First-principles data

According to PBE+D3(BJ), CrMoO6 in Pm has an atomic volume of 14.9 Å³ per atom. At the PBEsol level, MnNiRhSn in F-43m shows an atomic volume of 14.2 Å³ per atom. According to PW91, Al6TiW in P4/mmm (-2.4% biaxial strain in the (001) plane) has an atomic volume of 14.9 Å³ per atom. According to optB86b-vdW, cubic SrHfO3 in Pm-3m has an atomic volume of 13.9 Å³ per atom. At the PBEsol level, Cl2La2P2Sr in Cc (+1% biaxial strain in the (001) plane) shows an atomic volume of 25.9 Å³ per atom. At the LDA level, cubic mercuric telluride shows an atomic volume of 33.2 Å³ per atom. Experimentally, it has a volume of 34.01 Å³/atom (diffraction). At the PET-OMat-S (machine-learned potential) level, L12 Pt3V (-1% biaxial strain in the (111) plane) shows an atomic volume of 14.8 Å³ per atom. When unstrained Pt3V (Pm-3m) is measured, the volume is 14.59 Å³/atom (diffraction). At the PBEsol level, rhodium ditelluride (RhTe2) in Pnnm shows an atomic volume of 23.4 Å³ per atom. As measured, RhTe2 (Pa-3) has a volume of 22.27 Å³/atom (diffraction). At the SevenNet-0 (machine-learned potential) level, lanthanum scandate (LaScO3) in I4/mcm shows an atomic volume of 13.4 Å³ per atom. Measurements on LaScO3 (Pnma) find a volume of 13.31 Å³/atom (diffraction). At the r2SCAN+D3(BJ) level, S3Se4TeW4 in P3m1 (at 2 GPa) shows an atomic volume of 19.3 Å³ per atom. According to PBEsol, TaW3Mo2 in Cm (-3% uniaxial strain along [010]) has an atomic volume of 15.7 Å³ per atom. According to PET-OMat-S (machine-learned potential), monoclinic tungsten diphosphide (+2% biaxial strain in the (100) plane) has an atomic volume of 15.3 Å³ per atom. In the lab, unstrained WP2 (C2/m) shows a volume of 14.60 Å³/atom (diffraction). According to LDA, Cd4CsP3 in R-3m has an atomic volume of 24.5 Å³ per atom. According to LDA, Ge2O6SnZr in R3m has an atomic volume of 13.5 Å³ per atom. According to PET-OMat-S (machine-learned potential), As2Pd2Sr in P4/nmm has an atomic volume of 20.5 Å³ per atom. According to LDA, CaCu5-type Ni5Y (remark: doubtful) has an atomic volume of 12.6 Å³ per atom. Experiment gives Ni5Y (P6/mmm) a volume of 13.58 Å³/atom (diffraction). At the PBEsol level, Ac2SnZn in Fm-3m (+1% biaxial strain in the (001) plane) shows an atomic volume of 31.0 Å³ per atom. According to MACE-MPA-0 (machine-learned potential), BaCaO6Ti2 in P4/mmm has an atomic volume of 12.4 Å³ per atom. At the PBE level, KAsF6 in R-3 (remark: doubtful) shows an atomic volume of 18.1 Å³ per atom. As measured, KAsF6 (R-3m) has a volume of 14.11 Å³/atom (diffraction). According to r2SCAN, C5Hf3W3 in Cm (+0.5% biaxial strain in the (001) plane) has an atomic volume of 12.3 Å³ per atom. At the PBEsol level, Bi2GeSnTe5 in Cm shows an atomic volume of 32.4 Å³ per atom. According to PBEsol, C2HgPbTi4 in P-6m2 (+0.5% biaxial strain in the (11-20) plane) has an atomic volume of 14.9 Å³ per atom. According to PBE, BC8 silicon has an atomic volume of 18.4 Å³ per atom. When it is measured, the volume is 18.26 Å³/atom (diffraction). At the PBEsol level, GeO4Sn in Pnc2 (-3% biaxial strain in the (001) plane) shows an atomic volume of 10.3 Å³ per atom. According to PBE, LaNiO3 in Pm-3m (at 2 GPa) has an atomic volume of 11.1 Å³ per atom. In experiments on LaNiO3 (R-3c) at ambient pressure, the volume is 11.25 Å³/atom (diffraction). At the PET-OMat-S (machine-learned potential) level, Ni2Si4TiZr in Pm shows an atomic volume of 13.8 Å³ per atom. According to PBEsol, InGa5SbAs5 in P3m1 (+2% biaxial strain in the (0001) plane) has an atomic volume of 25.3 Å³ per atom. According to PBE, Zr2CN in P4/mmm (+3% biaxial strain in the (100) plane) has an atomic volume of 13.3 Å³ per atom. At the PBE level, Co2HfMoSi2 in Pmc2_1 (-1.5% biaxial strain in the (001) plane) shows an atomic volume of 13.2 Å³ per atom. At the SevenNet-l3i5 (machine-learned potential) level, Al2BaO6Zr in R32 (at 4 GPa) shows an atomic volume of 10.9 Å³ per atom. At the optB88-vdW level, NbC in R3m shows an atomic volume of 13.2 Å³ per atom. In the lab, NbC (Fm-3m) shows a volume of 11.16 Å³/atom (diffraction). According to r2SCAN, CuS2Zn in P3m1 (+3% biaxial strain in the (0001) plane) has an atomic volume of 19.2 Å³ per atom.